First-principles data

SnGe (space group P63mc)
functional: GGA-PBE
atomic volume: 30.0 Å3/atom

Ta3AlC (space group Pm-3m, cubic)
functional: revPBE
atomic volume: 15.9 Å3/atom

NiAg3 (space group P4/mmm), -1.5% uniaxial strain along [110]
functional: EAM (force field)
atomic volume: 15.8 Å3/atom

Hf3GeO8 (space group Pm-3m)
functional: r²SCAN+rVV10
atomic volume: 10.2 Å3/atom

L10 NiFe, -0.5% biaxial strain parallel to (001)
functional: PET-OMat-S (machine-learned potential)
atomic volume: 11.1 Å3/atom
experimental value: unstrained NiFe (P4/mmm): volume 11.49 Å³/atom (diffraction)

Pt2Si3 (space group P63/mmc, hexagonal), +0.8% biaxial strain parallel to (0001)
functional: GGA-PBE
atomic volume: 16.4 Å3/atom

cubic BaTiO3 (space group Pm-3m), -2% biaxial strain in the (001) plane
functional: PET-OMat-S (machine-learned potential)
atomic volume: 12.8 Å3/atom
experimental value: unstrained BaTiO3 (Pm-3m): volume 12.89 Å³/atom (diffraction)

WMo7 (space group P2/m, monoclinic), +1.2% biaxial strain parallel to (100)
functional: LDA
atomic volume: 15.4 Å3/atom

La2WMoN6 (space group Pmm2), -2.4% uniaxial strain along [010]
functional: GGA-PBE
atomic volume: 14.0 Å3/atom

orthorhombic tridymite (silica) (space group C2221, orthorhombic), ε_[010] = -1%, uniaxial
functional: PET-OMat-S (machine-learned potential)
atomic volume: 15.5 Å3/atom
experimental value: unstrained SiO2 (C2221): volume 15.08 Å³/atom (diffraction)

Ge3N4 (space group P31c)
functional: PET-MAD-S 1.6+D3(BJ) (machine-learned potential)
atomic volume: 12.3 Å3/atom

berndtite (tin disulfide) (space group P-3m1, trigonal)
functional: MACE-MPA-0+D3(BJ) (machine-learned potential)
atomic volume: 22.2 Å3/atom

TiTaC2 (space group P4/mmm), -1% uniaxial strain along [100]
functional: GGA-PBEsol
atomic volume: 10.4 Å3/atom

Pb2TiTaO6 (space group P4/mmm), +1.6% uniaxial strain along [110]
functional: GGA-PBEsol
atomic volume: 12.7 Å3/atom

wurtzite InP (space group P63mc)
functional: r²SCAN
atomic volume: 25.7 Å3/atom
experimental value: InP (F-43m): volume 25.03 Å³/atom (diffraction)

Ru7Co (space group Im-3m, cubic)
functional: PET-OMat-S (machine-learned potential)
atomic volume: 13.9 Å3/atom

NaLaZr2O6 (space group Fm-3m, cubic)
functional: MACE-MPA-0 (machine-learned potential)
atomic volume: 14.4 Å3/atom

Bi2FeAlO6 (space group R3, rhombohedral)
functional: PET-OMat-S (machine-learned potential)
atomic volume: 12.1 Å3/atom

CuTlSe2 (space group I-42d, tetragonal), -0.75% biaxial strain parallel to (110)
functional: GGA-PBEsol
atomic volume: 25.0 Å3/atom
experimental value: unstrained CuTlSe2 (I-42d): volume 24.81 Å³/atom (diffraction)

Sn4S2SeTe (space group Pm, monoclinic)
functional: rev-vdW-DF2
atomic volume: 27.8 Å3/atom

LiNbS3 (space group R3c, rhombohedral), -4.5% biaxial strain parallel to (0001)
functional: GGA-PBE
atomic volume: 18.6 Å3/atom

Pb3CdSSe3 (space group R3m, rhombohedral), -2% biaxial strain parallel to (0001)
functional: GGA-PBE
atomic volume: 27.4 Å3/atom

TaNb2CN2 (space group P3m1, trigonal), +0.5% biaxial strain parallel to (0001)
functional: GGA-PBEsol
atomic volume: 10.9 Å3/atom

Mg5ZnO6 (space group P-3m1, trigonal)
functional: LDA
atomic volume: 9.1 Å3/atom